IrMnLaSi2 [I-4m2] / DFT-r2SCAN / volume 18 Å³/atom
Ga2RhNiLa [P4/nmm] / DFT-r2SCAN / volume 18 Å³/atom
Ga2RuMg [P21/c] / DFT-r2SCAN / volume 16 Å³/atom
Cs3VCl6 [P21/c] / r²SCAN+U+rVV10 / volume 34 Å³/atom
Sr2Zn4InAl3 [P-4m2] / DFT-r2SCAN / volume 21 Å³/atom
RhNi2V [Pmmn] / DFT-r2SCAN / volume 12 Å³/atom
ordered BaAu3Sn0.5Si0.5 [R-3m] / DFT-r2SCAN / volume 25 Å³/atom
HgCu2Ba4Tl2O10 [I4/mmm] / DFT-r2SCAN / volume 17 Å³/atom; vs observed: volume = 16.53 Å³/atom (diffraction)
GaMg4Ba2Ge3 [P-4m2] / DFT-r2SCAN / volume 25 Å³/atom
Bi2Ga3Ba2 [C2/m] / r²SCAN+rVV10 / volume 31 Å³/atom
Fe3VAs4 [Pm] / DFT-r2SCAN / volume 15 Å³/atom
IrYGe2 [Immm] / DFT-r2SCAN / volume 19 Å³/atom
Pt4Cu15Au [P4/mmm] / DFT-r2SCAN / volume 13 Å³/atom
Fe5VTi4 [P4/mmm] / DFT-r2SCAN / volume 13 Å³/atom
Au2Cu2Ti3 [I4/mmm] / DFT-r2SCAN / volume 15 Å³/atom
Ag2La3N [Cmmm] / DFT-r2SCAN / volume 24 Å³/atom